We ran r2SCAN meta-GGA on a substitutional As dopant in gray tin (elemental tin) (1 of 32 replaced) and found that its lattice parameter along the a axis is 6.560 angstrom and its mean distance between the dopant and its 4 nearest neighbours is 2.755 angstrom.
When trigonal ordered HfSe1.5S0.5 (P-3m1) is calculated with PBE+D3(BJ), the lattice parameter along the a axis is 7.364 angstrom, the c is 6.029 angstrom, the density is 7.342 g cm⁻³, the ⟨d_NN⟩ is 2.614 angstrom and the avg. distance from S to its 3 NNs is 2.546 angstrom.
We ran DFT (PBEsol) on MgCd3Se2TeS (Pm) and found that its lattice parameter along the a axis is 7.011 angstrom, its b-axis lattice constant is 4.303 angstrom, its c is 7.448 angstrom, its density is 5.019 g cm⁻³, its ⟨d_NN⟩ is 2.567 angstrom and its avg. distance from Te to its 4 NNs is 2.762 angstrom.
We ran DFT-LDA on monoclinic Mg3Al4 (C2/m) and found that its lattice parameter along the a axis is 9.780 angstrom, its b-axis lattice constant is 2.944 angstrom, its c is 8.839 angstrom and its angle between the a and c axes of the conventional cell is 95.16 deg.
When C substituting for N in GaBNP (P-6m2) (1 in 9) is calculated with PBE+D3(BJ), the lattice parameter along the a axis is 3.210 angstrom, the c is 6.692 angstrom, the mean distance between the dopant and its 3 nearest neighbours is 1.902 angstrom and the change in cell volume per atom is 0.280 %.
We ran r2SCAN meta-GGA on trigonal Sn2Si4C3Ge3 (P3m1) and found that its lattice parameter along the a axis is 3.658 angstrom and its c is 18.15 angstrom.
We ran r2SCAN meta-GGA on substitutional C on the N site in hexagonal ordered Ta0.5Nb0.5N (P-6m2) (1 of 24 replaced) and found that its lattice parameter along the a axis is 2.965 angstrom, its c is 5.589 angstrom, its mean distance between the dopant and its 6 nearest neighbours is 2.199 angstrom and its change in cell volume per atom is 0.145 %.
When tetragonal La2FeCoSi2 (P-4m2) is calculated with DFT (PBEsol), the lattice parameter along the a axis is 3.988 angstrom and the c is 7.195 angstrom.
We ran r2SCAN meta-GGA on orthorhombic NaLaZr2O6 (Imm2) and found that its lattice parameter along the a axis is 5.808 angstrom, its b-axis lattice constant is 8.095 angstrom, its c is 5.752 angstrom, its density is 5.408 g cm⁻³, its ⟨d_NN⟩ is 2.149 angstrom and its avg. distance from Zr to its 6 NNs is 2.099 angstrom.
When TiAl (P4/mmm) is measured, the density is 3.9 g/cm³. When hexagonal titanium monoaluminide (P-6m2) is calculated with DFT (PBE), the lattice parameter along the a axis is 2.880 angstrom, the c is 4.645 angstrom, the density is 3.725 g cm⁻³, the ⟨d_NN⟩ is 2.856 angstrom and the separation of the closest pair of atoms is 2.856 angstrom.
When substitutional W on the Hf site in C15 HfZn2 (1 of 8 replaced) is calculated with r2SCAN meta-GGA, the lattice parameter along the a axis is 7.230 angstrom, the mean distance between the dopant and its 16 nearest neighbours is 2.986 angstrom and the change in cell volume per atom is -2.142 %.
We ran DFT (PBEsol) on Fe substituting for Sn (site 1 of 2) in Ba2SrSn3O9 (P4/mmm) (1 in 6) and found that its lattice parameter along the a axis is 4.078 angstrom, its c is 12.18 angstrom, its mean distance between the dopant and its 6 nearest neighbours is 1.957 angstrom and its change in cell volume per atom is -2.375 %.
When substitutional Cl on the O site (next to 4 Al) in monoclinic Al4SnO8 (C2/m) (1 of 24 replaced) is calculated with DFT (PBEsol), the lattice parameter along the a axis is 11.83 angstrom, the b-axis lattice constant is 3.035 angstrom, the c is 9.472 angstrom, the mean distance between the dopant and its 4 nearest neighbours is 2.432 angstrom and the change in cell volume per atom is 3.960 %.
We ran DFT (PBEsol) on Sn substituting for In (site 1 of 2) in In3GaP4 (Amm2) (8.33% Sn) and found that its lattice parameter along the a axis is 4.081 angstrom, its b-axis lattice constant is 8.237 angstrom, its c is 11.51 angstrom, its mean distance between the dopant and its 4 nearest neighbours is 2.542 angstrom and its change in cell volume per atom is 0.687 %.
We ran r2SCAN meta-GGA on substitutional Sn on the Bi site (3-fold site) in monoclinic Bi2Pd (12.5% Sn-doped) and found that its lattice parameter along the a axis is 12.77 angstrom, its b-axis lattice constant is 4.304 angstrom, its c is 5.681 angstrom, its mean distance between the dopant and its 3 nearest neighbours is 2.808 angstrom and its change in cell volume per atom is -1.567 %.
We ran rVV10 on cubic palladium diselenide (Pa-3) and found that its lattice parameter along the a axis is 6.336 angstrom.
We ran PBE+D3(BJ) on Cl substituting for S (next to 3 In) in InGa3Se2S2 (P3m1) (1 in 8) and found that its lattice parameter along the a axis is 3.747 angstrom, its c is 15.95 angstrom, its mean distance between the dopant and its 3 nearest neighbours is 2.725 angstrom and its change in cell volume per atom is 0.271 %.
We ran DFT (PBEsol) on substitutional Br on the I site in CsCl-type potassium iodide (1 of 16 replaced) and found that its lattice parameter along the a axis is 4.211 angstrom, its mean distance between the dopant and its 8 nearest neighbours is 3.582 angstrom and its change in cell volume per atom is -1.113 %.
When HfV3O8 (Pmmm) is calculated with DFT (PBEsol), the lattice parameter along the a axis is 2.945 angstrom, the b-axis lattice constant is 6.502 angstrom, the c is 6.523 angstrom, the density is 6.106 g cm⁻³, the ⟨d_NN⟩ is 1.929 angstrom and the avg. distance from V to its 6 NNs is 1.940 angstrom.
Measurements on Cs2SnSe3 (C2/m) find a = 14.634, b = 7.472 Å (crystal structure determination, on the paper's own axes). When monoclinic Cs2SnSe3 (C2/m) is calculated with r2SCAN meta-GGA, the lattice parameter along the a axis is 14.89 angstrom, the b-axis lattice constant is 7.582 angstrom, the c is 10.68 angstrom and the angle between the a and c axes of the conventional cell is 124.8 deg.
When orthorhombic ordered AlP0.2As0.8 (Imm2) is calculated with DFT (PBEsol), the lattice parameter along the a axis is 3.990 angstrom, the b-axis lattice constant is 19.94 angstrom, the c is 5.633 angstrom, the density is 3.451 g cm⁻³, the ⟨d_NN⟩ is 2.424 angstrom and the avg. distance from As to its 4 NNs is 2.455 angstrom.
We ran DFT (PBEsol) on substitutional Si on the In site in tetragonal ScInAl2N4 (I-4) (-1% biaxial strain in the (001) plane, 1/4 doping) and found that its lattice parameter along the a axis is 4.640 angstrom, its c is 9.019 angstrom, its mean distance between the dopant and its 4 nearest neighbours is 1.822 angstrom and its change in cell volume per atom is -1.937 %.
We ran DFT (PBEsol) on substitutional Y on the Zr site (site 2 of 2) in orthorhombic ordered Hf0.25Zr0.75O2 (Pmm2) (1 of 6 replaced) and found that its lattice parameter along the a axis is 3.621 angstrom, its b-axis lattice constant is 7.222 angstrom, its c is 5.150 angstrom, its mean distance between the dopant and its 4 nearest neighbours is 2.238 angstrom and its change in cell volume per atom is 2.137 %.
In experiments on MnAlGe (P4/nmm), a = 3.91, c = 5.943 Å (tetragonal, X-ray diffraction) and the density is 5.65 g/cm³ (tetragonal). When C38-type manganese aluminum germanide is calculated with DFT (PBEsol), the lattice parameter along the a axis is 3.849 angstrom, the c is 5.825 angstrom, the density is 5.949 g cm⁻³, the ⟨d_NN⟩ is 2.506 angstrom and the separation of the closest pair of atoms is 2.499 angstrom.